- PtAuCu2Zn4 in No. 47: DFT (PBE) volume 14.3 A^3/atom
- RbOs2O6 in No. 227: DFT (PBEsol) volume 14.5 A^3/atom; vs measured: volume = 14.34 Å³/atom (2 K, diffraction)
- FeSbS2Se2 in No. 187: rVV10 (remark: not the ground state) total magnetic moment per atom 0.31 μB per atom
- AuBiCl4 in Cmmm: PBEsol+D3(BJ) calculated minimum direct band gap 0.857 eV
- InAl3N4 in P3m1: r²SCAN+D3(BJ)-ATM static k value 9.1
- Mg2Zn in No. 155: BLYP (remark: doubtful: it includes the strain energy of another functional's geometry) energy difference ΔE with respect to the P-6m2 phase -3.72 meV per atom
- AuGaSSe in No. 160, in the AuInSSe lattice: DFT (PBE) density of electronic states g(E) within roughly 0.2 eV on either side of the Fermi level 0.540 states/eV per atom, Fermi velocity averaged over the Fermi surface 5.248 10⁵ m/s
- Sb2S3 (antimony sulfide) in No. 166: rev-vdW-DF2 c33 45.24 GPa, c44 27.51 GPa